Benchmark for Ta3I7 (Cmce)

Density
- calculated, r2SCAN+rVV10: 6.84 g/cm³
- calculated, rev-vdW-DF2: 6.89 g/cm³
- lab: 6.85 g/cm³

Volume
- calculated, rev-vdW-DF2: 34.49 Å³/atom
- calculated, r2SCAN+rVV10: 34.72 Å³/atom
- lab: 34.08 Å³/atom (diffraction)
- lab: 33.87 Å³/atom (diffraction)